| compound | space group | case | lab value | theory | calculated band gap [eV] |
|---|---|---|---|---|---|
| Sn2RbBr5 | #140 | geometry optimized at the r²SCAN+rVV10 level | band gap 3.08 eV (powder, diffuse reflectance) | PBEsol with ACBN0's U's | 2.96 |
| α-TeO2 | P41212 | on the r2SCAN structure | band gap 3.69 eV (powder, 295 K, diffuse reflectance) | r²SCAN0 | 5.15 |